## ε-cobalt (P4₁32, #213), dilute Ni solute
r²SCAN results
heat of solution of nickel on the cobalt sublattice: 0.00 eV
enthalpy of solution of Ni substituting for Co at the solubility limit: 0.09 eV
volume change per Ni atom substituting for Co: 0.0 Å³

## 2H-copper(I) aluminate (P6₃/mmc, #194)
r²SCAN results
calculated density: 5.15 g/cm3
decomposition energy ΔE_d (compound minus competing phases): -28 meV/atom
E_coh per atom: 5.58 eV per atom
experimental value: CuAlO2 (rhombohedral, R-3m): density 5.104 g/cm³ (X-ray)

## monoclinic Bi₄Mn₃ScO₁₂ (C2, #5)
HSE results
computed E_g: 2.58 eV

## monoclinic AgZnInSe₃ (Cm, #8)
HSE results
formation energy: -0.64 eV per atom

## magnesium scandium sulfide thiospinel
r²SCAN+rVV10 results
calculated density: 2.68 g/cm3
decomposition energy ΔE_d (compound minus competing phases): -6 meV/atom
E_coh per atom: 5.29 eV per atom

## hexagonal BaGaGe (P6₃/mmc, #194)
r²SCAN+rVV10 results
formation energy: -0.67 eV per atom

## orthorhombic CeIr₃Si₂ (Imma, #74)
r²SCAN results
remark: the magnetic order is undecided
highest magnetic moment on any atom: 0.85 μ_B
μ_0M: 0.10 T
magnitude of the spin polarisation of the Fermi-level density of states: 66 %
energetic preference for ferromagnetism over the lowest-lying alternative ordering: 1 meV per magnetic atom

## triclinic Rb₈Li₈Mg₇MoO₁₆ (P1, #1)
r²SCAN results
highest magnetic moment on any atom: 0.91 μ_B
μ_0M: 0.00 T
energetic preference for ferromagnetism over the lowest-lying alternative ordering: -1 meV per magnetic atom

## SmCrB4 (Pbam)
r²SCAN+rVV10 results
remark: 4f moments left out
magnetization M: 0.00 μB/atom

## Ti₂GaC MAX phase (P6₃/mmc, #194), dilute P solute
r²SCAN results
heat of solution of phosphorus on the carbon sublattice: -0.91 eV
enthalpy of solution of P substituting for C at the solubility limit: 1.52 eV
volume change per P atom substituting for C: 10.2 Å³

## Hf2Si (I4/mcm), (332) surface
r²SCAN results
surface energy γ: 2.35 J/m²

## scheelite-type AgTcO4 (I41/a)
r²SCAN results
V/N: 13.5 A^3/atom
experimental value: volume 13.84 Å³/atom (100 K, diffraction)